According to DFT (PBEsol), Sr4PBr5 (space group C2/m) has a shear sound speed (polycrystalline) of 1.662 km/s and a ΘD (elastic) of 168.6 K.
According to GAM, hexagonal RaO (radium oxide) (space group #186) has a shear sound speed (polycrystalline) of 1.226 km/s and a ΘD (elastic) of 132.8 K.
According to r2SCAN meta-GGA, monoclinic K2Te5 (space group #12) has a shear sound speed (polycrystalline) of 1.296 km/s and a ΘD (elastic) of 128.3 K.
At the DFT (PBEsol) level, tetragonal Pt9FeV2 (space group #123) shows a shear sound speed (polycrystalline) of 2.509 km/s and a ΘD (elastic) of 343.1 K.
At the r2SCAN meta-GGA level, rhombohedral Fe4Ti3Mg (space group #166) (remark: doubtful) shows a shear sound speed (polycrystalline) of 3.269 km/s and a ΘD (elastic) of 446.5 K.
At the r2SCAN meta-GGA level, hexagonal Cu3V (space group #194) (keeping the VPd3 lattice) shows a shear sound speed (polycrystalline) of 2.018 km/s and a ΘD (elastic) of 275.4 K.
At the GFN1-xTB (tight binding) level, orthorhombic Pb4SSe2Te (space group #67) shows a shear sound speed (polycrystalline) of 2.233 km/s and a ΘD (elastic) of 249.4 K.
When Ga2Ru (orthorhombic TiSi2 type, Fddd) is measured, the Debye temperature is 450 K (ceramic, from elastic constants, ultrasonic pulse echo). At the HSE06 hybrid DFT level, tetragonal Ga2Ru (space group #123) shows a shear sound speed (polycrystalline) of 3.085 km/s and a ΘD (elastic) of 400.6 K.
At the r2SCAN meta-GGA level, Cr5Rh (space group P4/mmm) (remark: doubtful) shows a shear sound speed (polycrystalline) of 3.642 km/s and a ΘD (elastic) of 505.4 K.
At the MACE-MPA-0 (machine-learned potential) level, orthorhombic BiCa2I (space group #74) shows a shear sound speed (polycrystalline) of 1.766 km/s and a ΘD (elastic) of 178.1 K.
According to r2SCAN meta-GGA, RuNiCu3Al5 (space group P4mm) (remark: doubtful) has a shear sound speed (polycrystalline) of 3.698 km/s and a ΘD (elastic) of 523.9 K.
At the PET-MAD-S 1.6 (machine-learned potential) level, monoclinic AlZn2AgSc4 (space group #12) (ordered C2/m structure) shows a shear sound speed (polycrystalline) of 2.982 km/s and a ΘD (elastic) of 368.4 K.
At the EAM (force field) level, tetragonal MoTa2Ti (space group #131) shows a shear sound speed (polycrystalline) of 2.331 km/s and a ΘD (elastic) of 301.2 K.
According to DFT-LDA, B19 Mg0.5Cd0.5 has a shear sound speed (polycrystalline) of 2.279 km/s and a ΘD (elastic) of 282.9 K.
According to SevenNet-0 (machine-learned potential), orthorhombic CaSrBa2P2O (space group #67) has a shear sound speed (polycrystalline) of 2.340 km/s and a ΘD (elastic) of 258.2 K.
According to DFT (PBEsol), TiTa4Fe5 (space group P4/mmm) has a shear sound speed (polycrystalline) of 2.445 km/s and a ΘD (elastic) of 342.8 K.